We ran r²SCAN+rVV10 on a (100)-oriented Cu2ZnSiTe2Se2 surface (space group C2) (remark: about 0.6 eV more on a face of like energy) and found that its χ (semilocal DFT) is 3.67 eV and its ionisation potential from a semi-local functional is 4.58 eV.
We ran r²SCAN+rVV10 on a (11-20)-oriented ordered Hg0.2Cd0.8S surface (space group R3m) and found that its χ (semilocal DFT) is 5.15 eV and its ionisation potential from a semi-local functional is 6.07 eV.
We ran r²SCAN+rVV10 on the (0001) surface of MgGeBr4 (space group R-3m) and found that its χ (semilocal DFT) is 3.67 eV and its ionisation potential from a semi-local functional is 6.34 eV.
We ran r²SCAN+rVV10 on a (110)-oriented In2MoO6 surface (space group P42/mnm) and found that its χ (semilocal DFT) is 6.17 eV and its ionisation potential from a semi-local functional is 7.52 eV.
We ran r²SCAN+rVV10 on a (0001)-oriented Bi2SnTe4 surface (space group R-3m) and found that its χ (semilocal DFT) is 4.31 eV and its ionisation potential from a semi-local functional is 4.97 eV.
When a (10-10)-oriented wurtzite CdS surface is calculated with r²SCAN+rVV10, the χ (semilocal DFT) is 4.74 eV and the ionisation potential from a semi-local functional is 6.35 eV. Experiment gives CdS (P63mc) an electron affinity of 4.8 eV (single crystal, photoemission) and an ionisation energy of 7.21 eV.
We ran r²SCAN+U+rVV10 on a (001)-oriented K3Mn2F7 surface (space group I4/mmm) and found that its χ (semilocal DFT) is 0.46 eV and its ionisation potential from a semi-local functional is 4.31 eV.
We ran r2SCAN on a (101)-oriented CaNb3O6 surface (space group Immm) and found that its χ (semilocal DFT) is 3.04 eV and its ionisation potential from a semi-local functional is 3.23 eV.
When a (10-1)-oriented ordered Hf0.75Zr0.25O2 surface (space group P1) is calculated with r²SCAN+rVV10, the χ (semilocal DFT) is 1.67 eV and the ionisation potential from a semi-local functional is 6.33 eV.
We ran r²SCAN+rVV10 on the (01-12) surface of CoZrF6 (space group R-3) and found that its χ (semilocal DFT) is 4.94 eV and its ionisation potential from a semi-local functional is 6.86 eV.
When a (110)-oriented In2Ti2O7 surface (space group C2/m) is calculated with r²SCAN+rVV10 (remark: about 0.6 eV less on a face of like energy), the χ (semilocal DFT) is 4.01 eV and the ionisation potential from a semi-local functional is 7.81 eV.
We ran r²SCAN+rVV10 on a (10-10)-oriented ordered Mg0.2Zn0.8Te surface (space group P3m1) and found that its χ (semilocal DFT) is 3.66 eV and its ionisation potential from a semi-local functional is 5.47 eV.
When a (110)-oriented Ta2Ni3S8 surface (space group Pbam) is calculated with r²SCAN+rVV10, the χ (semilocal DFT) is 5.03 eV and the ionisation potential from a semi-local functional is 5.69 eV.
When a (110)-oriented Dy3CoO6 surface (space group Cmc21) is calculated with r2SCAN (remark: 4f levels left out), the χ (semilocal DFT) is 3.69 eV and the ionisation potential from a semi-local functional is 4.63 eV.
When a (102)-oriented defect chalcopyrite CdGa2Te4 surface is calculated with r²SCAN+rVV10, the χ (semilocal DFT) is 4.06 eV and the ionisation potential from a semi-local functional is 5.50 eV.
When a (100)-oriented defect chalcopyrite ZnGa2Se4 surface is calculated with r²SCAN+rVV10 (remark: about 0.4 eV less on a face of like energy), the χ (semilocal DFT) is 4.58 eV and the ionisation potential from a semi-local functional is 6.65 eV.